Simulation summary

HSE06@PBE run on BNO4 in I-4 finished: theoretical smallest direct gap = 9.108 eV
r²SCAN run on SrMg2Sb2 in P-3m1, +2% biaxial strain in the (0001) plane finished: theoretical smallest direct gap = 1.747 eV
GW (G0W0 from PBE) run on zinc-blende BP in F-43m, -1.2% biaxial strain in the (001) plane finished: theoretical smallest direct gap = 4.263 eV; vs lab value: BP (F-43m): smallest direct gap 4.25 eV (film, photo- and electroreflectance)
GW (G0W0 from PBE) run on zinc-blende OZn, at 3 GPa finished: theoretical smallest direct gap = 1.873 eV; vs lab value: OZn (zinc blende, F-43m) at ambient pressure: band gap 3.27 eV
GW (G0W0 from PBE) run on TiSiC2 in P-4m2 finished: theoretical smallest direct gap = 1.189 eV
r²SCAN run on CoSiV in F-43m finished: theoretical smallest direct gap = 1.353 eV
HSE run on Al2PAs in P3m1, +2.4% biaxial strain in the (11-20) plane, other dimensions held finished: theoretical smallest direct gap = 2.534 eV
HSE run on rhombohedral Al4C3 in R-3m, +1% biaxial strain in the (0001) plane finished: theoretical smallest direct gap = 2.906 eV
GW (G0W0 from PBE) run on zinc-blende InP in F-43m finished: theoretical smallest direct gap = 1.168 eV; vs lab value: band gap 1.41 eV
HSE06@PBE run on ordered Hg0.5Cd0.5S in P3m1 finished: theoretical smallest direct gap = 1.146 eV
GGA-PBEsol run on O4TaTl3 in I-43m finished: theoretical smallest direct gap = 2.772 eV
HSE06@PBE run on ordered Mg0.5Cd0.5Te in R3m finished: theoretical smallest direct gap = 2.100 eV
DFT-LDA run on AlAs2B in R3m, +0.8% biaxial strain in the (0001) plane finished: theoretical smallest direct gap = 0.522 eV
r²SCAN run on antifluorite K2Te, +2% uniaxial strain along [001] finished: theoretical smallest direct gap = 2.603 eV
GGA-PBEsol run on antifluorite Li2Se finished: theoretical smallest direct gap = 3.355 eV
WC run on cubic SrF2 in Fm-3m, +1.5% biaxial strain in the (110) plane finished: theoretical smallest direct gap = 6.949 eV
HSE run on α-N2SZr2, -1% biaxial strain in the (0001) plane finished: theoretical smallest direct gap = 2.762 eV
HSE run on antifluorite K2Se finished: theoretical smallest direct gap = 3.139 eV
HSE run on sulvanite Cu3NbS4 in P-43m finished: theoretical smallest direct gap = 3.192 eV
GW (G0W0 from PBE) run on GeO2 in I41/amd finished: theoretical smallest direct gap = 5.170 eV; vs lab value: GeO2 (rutile, P42/mnm): band gap 4.6 eV
mBJ run on fluorite CdF2 in Fm-3m, +2.25% biaxial strain in the (001) plane, other dimensions held finished: theoretical smallest direct gap = 6.950 eV; vs lab value: unstrained CdF2 (Fm-3m): smallest direct gap 8.7 eV
HSE06@PBE run on zinc-blende GaAs in F-43m finished: theoretical smallest direct gap = 1.251 eV; vs lab value: band gap 1.42 eV (sphalerite, 298 K)
GW (G0W0 from PBE) run on wurtzite GaN in P63mc, -1% uniaxial strain along [0001] finished: theoretical smallest direct gap = 3.155 eV; vs lab value: unstrained GaN (wurtzite, P63mc): band gap 3.4 eV (optical)
HSE06@PBE run on CuAu-ordered InGaP2 in P-4m2, +3% biaxial strain in the (001) plane finished: theoretical smallest direct gap = 1.493 eV; vs lab value: unstrained InGaP2 (alloy, F-43m): band gap 1.9 eV (295 K)
HSE run on MgS in P63mc finished: theoretical smallest direct gap = 4.569 eV
SCC-DFTB (tight binding) run on hexagonal diamond Si in P63/mmc, +1.5% uniaxial strain along [11-20], other dimensions held finished: theoretical smallest direct gap = 1.076 eV; vs lab value: unstrained Si (phase not stated): smallest direct gap 3.4 eV (4.2 K, at Γ point)
HSE06@PBE run on PbSe2Sn in R-3m, on the lattice of PbSnS2 finished: theoretical smallest direct gap = 0.292 eV
rSCAN run on zinc-blende CdS, +1.2% uniaxial strain along [111] finished: theoretical smallest direct gap = 1.374 eV; vs lab value: unstrained CdS (sphalerite, F-43m): band gap 2.42 eV (298 K)
HSE run on ordered Sc0.5Al0.5N in P-4m2 finished: theoretical smallest direct gap = 4.262 eV
HSE06@PBE run on KPZn in P-6m2, on the lattice of KZnAs finished: theoretical smallest direct gap = 1.494 eV
HSE run on B3 BeS, +2.4% uniaxial strain along [111] finished: theoretical smallest direct gap = 6.440 eV
HSE06@PBE run on MgMoN2 in P63/mmc, +2% biaxial strain in the (0001) plane finished: theoretical smallest direct gap = 2.198 eV